First-principles data

Experiment gives RuPSe (P21/c) a density of 7.14 g/cm³ (arsenopyrite type, 298 K, X-ray density). HSE06 gives RuPSe (space group P2_1/c, no. 14) a lattice parameter along the a axis of 5.874 angstrom, a b-axis lattice constant of 5.912 angstrom, a cell length c of 5.964 angstrom, a density of 7.303 g/cm³, a mean NN distance of 2.367 angstrom and a lattice angle β of the conventional cell of 112.1 degrees.
HSE06 predicts that B2AsP (space group P-4m2, no. 115) (4 + 4 superlattice) has a theoretical energy gap of 1.44 eV.
r2SCAN gives ordered FeCo2Al0.5Ga0.5 (space group P4/mmm, no. 123) (1 + 1 superlattice) a density of 8.127 g/cm³, a mean NN distance of 2.450 angstrom, a lattice parameter along the a axis of 4.000 angstrom, a cell length c of 5.672 angstrom, an avg. distance from Ga to its 8 NNs of 2.455 angstrom and an avg. distance from Al to its 8 NNs of 2.449 angstrom.
LDA predicts that IrCoSi (space group P4/nmm, no. 129) has a density of electronic states g(E) within roughly 0.4 eV on either side of the Fermi level of 1.147 states/eV per atom.
In experiments on VPt2 (Immm), the formation enthalpy is -111.6 kJ/mol, or -0.3856 eV/atom (direct synthesis calorimetry at 1473 K). LDA predicts that MoPt2-type VPt2 (space group Immm) has an E_form of -0.59 eV atom⁻¹.
LAK gives CuAu-ordered Al0.5Ga0.5N (1 + 1 superlattice) a volume of 11.1 Å3/atom.
As measured, NiPt (disordered, Fm-3m) has a saturation moment per atom of 0.25 μB (disordered, vibrating sample magnetometer). PBEsol+SOC predicts that CuAu-type NiPt has a net magnetic moment μ of 0.43 μ_B/atom.
PET-OMat-S (machine-learned potential) gives YScN2 (space group P4/mmm, no. 123) (3 + 3 superlattice) an E_form of -1.82 eV atom⁻¹.
r2SCAN+D3(BJ) predicts that AgAuO2 (space group P2/m, no. 10) (1 + 1 superlattice) (remark: doubtful: two programs disagree under rev-vdW-DF2) has a lattice parameter along the a axis of 6.102 angstrom, a cell length c of 6.263 angstrom and a lattice angle β of the conventional cell of 101.0 degrees.
PBEsol+DMFT predicts that AuRhO2 (space group R-3m) has a theoretical energy gap of 0.87 eV.
PBEsol predicts that LaAmI6 (space group P-3) (2 + 2 superlattice) has an E_form of -1.58 eV atom⁻¹.
PBEsol gives NaLiSc2S4 (space group P3m1) (3 + 3 superlattice) an average electron effective mass of 0.82 m₀.
HSE06 gives Pt2SnGeO2 (space group Pc) (1 + 1 superlattice) a volume of 15.0 Å3/atom.
HSE06 gives Mo2CoNi (space group I4/mmm, no. 139) a net magnetic moment μ of 0.24 μ_B/atom.
When CoPt3 (Pm-3m) is measured, the saturation moment per atom is 0.7 μB. MVS predicts that CoPt3 (space group Pm-3m, no. 221) has a net magnetic moment μ of 0.94 μ_B/atom.
PET-OMat-S (machine-learned potential) predicts that MnMoCo2Ni4 (space group P4/mmm) (1 + 1 superlattice) has a B_0 of 189 GPa.
PBEsol predicts that TaRu (space group P4/nmm, no. 129) has a theoretical energy gap of 0.00 eV.
LDA predicts that ordered TiTe0.25S0.25Se1.5 (space group Pm, no. 6) has a density of electronic states g(E) within roughly 0.4 eV on either side of the Fermi level of 0.421 states/eV per atom.
HSE12 gives Sr2LiCuP2 (space group Pmm2, no. 25) (1 + 1 superlattice) a theoretical energy gap of 0.81 eV.
rSCAN gives CaMgPb2P4 (space group I-4, no. 82) (1 + 1 superlattice) a m_h* (harmonic average over directions) of 0.334 m₀.
rMS-RPBEl gives rock-salt VC (space group Fm-3m) a density of electronic states g(E) within roughly 0.4 eV on either side of the Fermi level of 0.549 states/eV per atom.
When Mn2FeGa (tetragonal Heusler (D0_22-type), I4/mmm) is measured, the saturation moment per atom is 0.1775 μB (5 K, magnetometry). r2SCAN+SOC predicts that Mn2FeGa (space group P4/mmm, no. 123) has a net magnetic moment μ of 1.81 μ_B/atom.
PET-MAD-S 1.6 (machine-learned potential) predicts that V4C2SnGe (space group P-6m2) (1 + 1 superlattice) has an elastic-constant Debye temperature T_D of 506.1 K.
SevenNet-0 (machine-learned potential) gives InAlSb2 (space group P63mc) a volume of 31.0 Å3/atom.